Calculated properties

Within HSEsol, La2Pt (space group I4/mcm) is found to have a lowest optical phonon at the zone centre (negative if imaginary) of 27.84 cm⁻¹.

Within PET-OMat-S (machine-learned potential), tungsten monoboride (space group P2₁/m) is found to have a volume of 10.5 Å³/atom. Measurements on WB (I41/amd) find a volume of 10.27 Å³/atom (diffraction).